| Compound | Space group | System | Method | Remark | Highest-frequency Γ mode without LO–TO splitting [1/cm] | experimental value |
|---|---|---|---|---|---|---|
| calcium chloride CaCl2 | Fm-3m | +2% equibiaxial strain in (001) | GGA-PBEsol | without LO-TO splitting | 199 | - |
| CaS | P63/mmc | - | GGA-PBE | without LO-TO splitting | 252 | CaS (Fm-3m): highest zone-centre phonon = 232 cm⁻¹ (infrared spectroscopy) |
| AgO | P42/mmc | -0.75% biaxial strain in the (001) plane | GGA-PBEsol | without LO-TO splitting | 480 | - |
| ordered Ba0.5Sr0.5TiO3 | Fm-3m | - | GGA-PBEsol | without LO-TO splitting | 788 | - |
| rock-salt AgCl | Fm-3m | - | GGA-PBE | without LO-TO splitting | 95 | highest zone-centre phonon = 119 cm⁻¹ (25 K, far-infrared reflection) |
| In2CTe | R3m | -2% biaxial strain in the (0001) plane | MACE-MPA-0 (machine-learned potential) | without LO-TO splitting | 454 | - |
| TiNiSi | F-43m | - | PET-OMat-S (machine-learned potential) | without LO-TO splitting | 334 | - |
| NiCu3 intermetallic | Pm-3m | - | GGA-PBE | without LO-TO splitting | 252 | - |